Calculated properties

Experiment gives unstrained Hg1 In1 (R-3m) a = 3.592, c = 13.072 Å (diffraction). When rhombohedral Hg1 In1 [No. 166] (under +2.4% of biaxial strain in the (0001) plane) is calculated with DFT (PBEsol), the lattice parameter a is 3.683 Å and the unit-cell edge length c is 12.85 Å. When orthorhombic Co1 Ge1 Ni1 Si1(0 1 0) surface [No. 26] (11.8 Å film) is calculated with PET-OMat-S (machine-learned potential), the specific surface energy is 1.88 J/m2.